orthorhombic In2Na4PSb (Amm2), at the lattice parameters of Na4Ag2PSb by PET-OMat-S (machine-learned potential) -> min. optical phonon freq. at Γ (imag. as negative) 30.75 cm^-1
orthorhombic NbAuLi intermetallic (Cmme) by PET-OMat-S (machine-learned potential) -> min. optical phonon freq. at Γ (imag. as negative) 33.42 cm^-1
tetragonal Ta2NbIr intermetallic (P4/mmm) by hybrid DFT (HSE06) -> min. optical phonon freq. at Γ (imag. as negative) 108.4 cm^-1
trigonal strontium hafnium niobium oxide SrHfNb2O8 (P-3m1), at the lattice parameters of SrHfV2O8 by r2SCAN+D3(BJ) -> min. optical phonon freq. at Γ (imag. as negative) -101.1 cm^-1, average high-frequency dielectric constant 3.622, long-wavelength index of refraction (isotropic average) 1.903, birefringence n_∥ − n_⊥ relative to the optic axis 0.002
MgZn3Se4 (Pm) by DFT (PBEsol) -> min. optical phonon freq. at Γ (imag. as negative) 49.07 cm^-1, average high-frequency dielectric constant 6.583, long-wavelength index of refraction (isotropic average) 2.566
tetragonal HfTaIn4 intermetallic (P4/mmm) by MACE-MPA-0 (machine-learned potential) -> min. optical phonon freq. at Γ (imag. as negative) 55.14 cm^-1
orthorhombic Cu2In intermetallic (Cmcm), at 2 GPa by DFT (r2SCAN) -> min. optical phonon freq. at Γ (imag. as negative) 90.23 cm^-1
Heusler Co2MnSi by MACE-MPA-0 (machine-learned potential) -> min. optical phonon freq. at Γ (imag. as negative) 230.1 cm^-1
Z-phase CrTaN (P4/nmm), +0.5% (100) biaxial strain by DFT (r2SCAN) -> min. optical phonon freq. at Γ (imag. as negative) 110.4 cm^-1
Co2MnAl (P4/mmm) by DFT (PBEsol) -> min. optical phonon freq. at Γ (imag. as negative) 171.5 cm^-1
tetragonal copper aluminum fluoride CuAlF4 (I-4) by hybrid DFT (HSE06) (remark: doubtful: it relaxed to a cell whose proportions differ from the given one's by over 8%) -> min. optical phonon freq. at Γ (imag. as negative) 15.58 cm^-1
tetragonal WRuIr2 intermetallic (P4/mmm) by PET-OMat-S (machine-learned potential) -> min. optical phonon freq. at Γ (imag. as negative) 81.28 cm^-1
tetragonal tantalum titanium indium boride TaTi2InB (P4/mmm) by PET-OMat-S (machine-learned potential) -> min. optical phonon freq. at Γ (imag. as negative) 104.0 cm^-1
cubic scandium indium nitride Sc3InN4 (Pm-3m), at 3 GPa by DFT (PBEsol) -> min. optical phonon freq. at Γ (imag. as negative) 160.0 cm^-1, average lattice thermal conductivity at 300 K 20.96 W/m·K, average κ_L at 300 K (isotopically pure) 20.98 W/m·K
cubic PtNi7 intermetallic (Fm-3m) by EAM (force field) -> min. optical phonon freq. at Γ (imag. as negative) 103.5 cm^-1
Zr2Ru3PtSi3 (Amm2) by DFT (PBEsol) -> min. optical phonon freq. at Γ (imag. as negative) 83.09 cm^-1
monoclinic barium iron copper oxide Ba4FeCuO6 (C2/m) by PET-OMat-S (machine-learned potential) -> min. optical phonon freq. at Γ (imag. as negative) -70.57 cm^-1
tetragonal aluminum rhodium nickel carbide AlRh2NiC (P4/mmm) by HISS -> min. optical phonon freq. at Γ (imag. as negative) 92.02 cm^-1
triclinic Sn3Zn4GeN8 (P1) by DFT (r2SCAN) -> min. optical phonon freq. at Γ (imag. as negative) 105.0 cm^-1
orthorhombic CoPdNi4 intermetallic (Cmmm), +1.5% (001) biaxial strain by PET-OMat-S (machine-learned potential) -> min. optical phonon freq. at Γ (imag. as negative) 133.5 cm^-1
orthorhombic calcium copper oxide Ca2CuO3 (Immm), -1% (100) biaxial strain by DFT (PBEsol) -> min. optical phonon freq. at Γ (imag. as negative) 166.4 cm^-1
tetragonal Sc2HfCu intermetallic (P4/mmm), +0.5% uniaxial strain parallel to [001] by BEEF-vdW -> min. optical phonon freq. at Γ (imag. as negative) 103.2 cm^-1
Sr3La4O9 (R32), on the lattice of Ba3La4O9 by DFT (r2SCAN) -> min. optical phonon freq. at Γ (imag. as negative) -52.48 cm^-1, average high-frequency dielectric constant 3.758, long-wavelength index of refraction (isotropic average) 1.938, birefringence n_∥ − n_⊥ relative to the optic axis -0.014
trigonal cesium sodium molybdenum chloride CsNaMoCl6 (P312), -1.2% (0001) biaxial strain by MACE-MPA-0 (machine-learned potential) -> min. optical phonon freq. at Γ (imag. as negative) 15.88 cm^-1
CdCo2P2 (I4/mmm), +1.5% biaxial strain in the (100) plane, other dimensions held by hybrid DFT (HSE06) -> min. optical phonon freq. at Γ (imag. as negative) 113.3 cm^-1
orthorhombic strontium sulfide SrS3 (Aea2) by hybrid DFT (HSE06) -> min. optical phonon freq. at Γ (imag. as negative) 13.26 cm^-1
tetragonal HfZr2Au intermetallic (P4/mmm) by DFT (PBEsol) -> min. optical phonon freq. at Γ (imag. as negative) 73.09 cm^-1
Cu2TiSe3 (C2/m) by PET-OMat-S (machine-learned potential) -> min. optical phonon freq. at Γ (imag. as negative) 44.56 cm^-1, average lattice thermal conductivity at 300 K 1.622 W/m·K, average κ_L at 300 K (isotopically pure) 1.628 W/m·K
L1₂-ordered AgPt3, +1% uniaxial strain parallel to [110] by EAM (force field) -> min. optical phonon freq. at Γ (imag. as negative) 99.53 cm^-1
orthorhombic gallium aluminum nitride GaAl2N3 (Imm2), +0.75% uniaxial strain parallel to [001] by DFT (PBEsol) -> min. optical phonon freq. at Γ (imag. as negative) 209.3 cm^-1, average high-frequency dielectric constant 4.992, long-wavelength index of refraction (isotropic average) 2.234 [expt.: GaAl2N3 (alloy, P63mc): refractive index 2.211 (film, along c, prism coupling at 632.8 nm)]
tetragonal cadmium mercury zinc telluride Cd2HgZnTe4 (P-4m2) by DFT (LDA) -> min. optical phonon freq. at Γ (imag. as negative) 22.16 cm^-1
hexagonal Mg6RhIn2 intermetallic (P-62m) by MACE-MPA-0 (machine-learned potential) -> min. optical phonon freq. at Γ (imag. as negative) 46.71 cm^-1